First-principles data

With r2SCAN, we obtain for RbCuS (Cmcm) (no spin) an average volume per atom of 30.1 A^3/atom. With r2SCAN+rVV10, we obtain for Cr$_4$Cu$_2$Se$_3$Te$_3$ (P31m) an average volume per atom of 20.0 A^3/atom. With r2SCAN0, we obtain for F$_4$Li$_2$Mg (P4$_1$22) an average volume per atom of 9.8 A^3/atom. With PBE, we obtain for Rb2TaF7 (P-4m2) an average volume per atom of 19.8 A^3/atom. Calculations on Sc3CdN (Pm-3m) with PBE yield an average volume per atom of 17.9 A^3/atom. Calculations on ClHMgS (P6$_3$mc) with r2SCAN+rVV10 yield an average volume per atom of 18.5 A^3/atom. Calculations on Ag$_3$HfKSe$_4$ (P$\bar{4}$3m) with HSE06 yield an average volume per atom of 30.8 A^3/atom. With PBE, we obtain for AlLu$_3$O$_6$ (P2$_1$/c) an average volume per atom of 11.8 A^3/atom. Calculations on Cu$_2$O$_3$Rb (I4$_1$/amd) with r2SCAN yield an average volume per atom of 14.4 A^3/atom. With r2SCAN, we obtain for MgPtSi (P$\bar{6}$2m) an average volume per atom of 15.9 A^3/atom. With PBE, we obtain for B$_2$HfIr$_3$ (P6/mmm) an average volume per atom of 13.0 A^3/atom. With HSEsol, we obtain for LiTe$_2$Y (I$\bar{4}$2d) an average volume per atom of 35.9 A^3/atom. Calculations on ilmenite-type LiAsO3 (R-3) with r2SCANh yield an average volume per atom of 9.4 A^3/atom. In experiments on it, the volume is 9.48 Å³/atom (diffraction). Calculations on Li$_2$Pt (Fm$\bar{3}$m) with PBE yield an average volume per atom of 17.5 A^3/atom. Experimentally, Li2Pt (P6/mmm) has a volume of 13.46 Å³/atom (diffraction). With PBE, we obtain for BiCsSe$_2$ (R$\bar{3}$m) an average volume per atom of 35.0 A^3/atom. Calculations on LuMnSi (Pnma) with r2SCAN yield an average volume per atom of 17.9 A^3/atom. In experiments on it, the volume is 17.65 Å³/atom (diffraction). Calculations on AgCl$_3$Mn (C2/m) with r2SCAN+U+rVV10 yield an average volume per atom of 22.4 A^3/atom. With r2SCAN, we obtain for AuPtSb$_3$Sn$_3$ (P$\bar{1}$) an average volume per atom of 26.9 A^3/atom. With r2SCAN+U, we obtain for ScCr2F7 (C2/m) an average volume per atom of 14.6 A^3/atom. Calculations on CdCsLiSe$_2$ (I$\bar{4}$m2) with r2SCAN yield an average volume per atom of 28.8 A^3/atom. With HSE06, we obtain for Ac$_2$O$_4$Ra (Fd$\bar{3}$m) an average volume per atom of 22.8 A^3/atom. Calculations on FeO$_2$Tl (R3) with r2SCAN+U yield an average volume per atom of 18.2 A^3/atom. With r2SCAN, we obtain for Ba$_2$CuO$_6$Re (I4mm) an average volume per atom of 13.7 A^3/atom. With PBE, we obtain for B$_3$C$_2$N$_3$ (R3m) an average volume per atom of 5.9 A^3/atom.